{"formula": "MnHg₂Ga₂", "sg": "#69", "case": "-3.6% biaxial strain in the (001) plane, other dimensions held", "xc": "PBEsol", "remark": "not the ground state", "density of states within about 0.2 eV of the Fermi level [states/eV per atom]": 0.528, "spin polarisation near the Fermi level [%]": -94.21, "largest spin moment on one atom [μB]": 1.163, "energy relative to the unstrained cell [meV/atom]": 39.04, "mean in-plane stress, positive in tension [GPa]": -9.543}
{"formula": "MgCdSeTe", "sg": "#156", "xc": "PET-MAD-S 1.6 (machine-learned potential)", "elastic constant C44 [GPa]": 10.88, "Poisson's ratio (Hill average)": 0.352, "longitudinal speed of sound in a polycrystal [km/s]": 3.550, "transverse speed of sound in a polycrystal [km/s]": 1.697, "elastic Debye temperature [K]": 180.8}
{"formula": "PtRuGeSi", "sg": "#6", "xc": "PBEsol", "remark": "doubtful", "density of states within about 0.2 eV of the Fermi level [states/eV per atom]": 0.132}
{"formula": "Mg₂SnGeO₆", "sg": "#8", "case": "-1.5% biaxial strain in the (100) plane, other dimensions held", "xc": "rigid-ion Morse (force field)", "energy relative to the unstrained cell [meV/atom]": 5.101, "mean in-plane stress, positive in tension [GPa]": -4.757}
{"formula": "InAlSeTe₂", "sg": "#160", "case": "on the lattice of InSbSeTe2", "xc": "rVV10", "density of states within about 0.2 eV of the Fermi level [states/eV per atom]": 0.293}
{"formula": "Pb₂SeS", "case": "2D sheet", "xc": "HSEsol", "electron affinity [eV]": 2.85}
{"formula": "TaCr3O8", "sg": "Pc", "xc": "r2SCAN", "net magnetic moment [μB per atom]": 0.58}
{"formula": "Mn3Ni3Ge2", "sg": "Amm2", "xc": "PET-OMat-S (machine-learned potential)", "remark": "without LO-TO splitting", "highest zone-center phonon frequency [cm⁻¹]": 281}
{"formula": "Ge₃Si₃C", "sg": "#8", "case": "-1% uniaxial strain along [001]", "xc": "GFN1-xTB (tight binding)", "calculated band gap [eV]": 0.00}
{"formula": "tetragonal ZrOS", "case": "-2% uniaxial strain along [110]", "xc": "PBE", "energy relative to the unstrained cell [meV/atom]": 4.488, "uniaxial stress, positive in tension [GPa]": -5.271}
{"formula": "La₂TiBiO₆", "sg": "#123", "xc": "PBEsol", "density [g/cm³]": 7.195, "mean distance to the nearest neighbour [Å]": 2.159, "lattice constant a [Å]": 4.209, "lattice constant c [Å]": 8.214, "mean distance from the Bi site to its 6 nearest neighbours [Å]": 2.155}
{"formula": "La7Co3", "sg": "P63mc", "case": "on the lattice of La7Pd3", "xc": "PBE", "density of states within about 0.4 eV of the Fermi level [states/eV per atom]": 1.292}
{"formula": "ZrTiO₄", "sg": "#119", "case": "+2% biaxial strain in the (001) plane", "xc": "HSE06", "calculated smallest direct gap [eV]": 4.046, "expt.": "unstrained ZrTiO4 (alloy, Pbcn): band gap 3.65 eV (diffuse reflectance at room temperature)"}
{"formula": "TiWO₅", "sg": "#26", "case": "-1% biaxial strain in the (001) plane", "xc": "PBE", "volume [Å³ per atom]": 16.3}
{"formula": "Li₄Ti₅V₃O₁₆", "sg": "#8", "xc": "PBE+U", "largest spin moment on one atom [μB]": 2.390}
{"formula": "GeCdZnO₃", "sg": "#156", "xc": "PBEsol", "density [g/cm³]": 5.737, "mean distance to the nearest neighbour [Å]": 1.996, "lattice constant a [Å]": 3.437, "lattice constant c [Å]": 16.89, "mean distance from the Ge site to its 4 nearest neighbours [Å]": 2.135}
{"formula": "PdCoSn₂", "sg": "#58", "xc": "PBEsol", "density [g/cm³]": 9.209, "mean distance to the nearest neighbour [Å]": 2.608, "lattice constant a [Å]": 5.344, "lattice constant b [Å]": 6.922, "lattice constant c [Å]": 3.927, "mean distance from the Co site to its 10 nearest neighbours [Å]": 2.901}
{"formula": "Si2CGe", "sg": "Pmm2", "xc": "PBEsol", "remark": "without LO-TO splitting", "highest zone-center phonon frequency [cm⁻¹]": 630}
{"formula": "ZrWSn₂S₈", "sg": "#12", "xc": "LDA", "density of states within about 0.4 eV of the Fermi level [states/eV per atom]": 0.381}
{"formula": "Si₆C₅Ge", "sg": "#156", "xc": "PBE", "density of states within about 0.4 eV of the Fermi level [states/eV per atom]": 0.141}
{"formula": "PtNi₃Cu₂Al₄", "sg": "#156", "xc": "EAM (force field)", "shear modulus (Hill average) [GPa]": 18.96, "Young's modulus (Hill average) [GPa]": 53.18, "elastic constant C11 [GPa]": 125.4, "elastic constant C12 [GPa]": 102.2, "elastic constant C13 [GPa]": 62.96, "elastic constant C33 [GPa]": 121.1}
{"formula": "fcc Cu", "xc": "WC", "remark": "doubtful", "bulk modulus [GPa]": 176, "expt.": "bulk modulus 140 GPa (cold-drawn)"}
{"formula": "CdNi₃O₄", "sg": "#221", "case": "+1% uniaxial strain along [111]", "xc": "PBEsol", "calculated band gap [eV]": 0.00}
{"formula": "In₃GaP₄", "sg": "#38", "case": "+3.38% shear strain between [100] and [010]", "xc": "MACE-MPA-0 (machine-learned potential)", "energy relative to the unstrained cell [meV/atom]": 1.804, "shear stress [GPa]": 0.685}